We ran PBEsol+D3(BJ) on monoclinic BiSbSe2Te (P21/m) and found that its theoretical direct band gap is 0.239 eV. As measured, BiSbSe2Te (tetradymite solid solution, R-3m) has a band gap of 0.3 eV (77 K, scanning tunneling spectroscopy). When stibnite Sb2S3 (Pnma) (-1% uniaxial strain along [001]) is calculated with HSE06+D3, the longest Sb bond length in the first coordination shell is 2.827 angstrom and the average lateral strain is 0.252 %.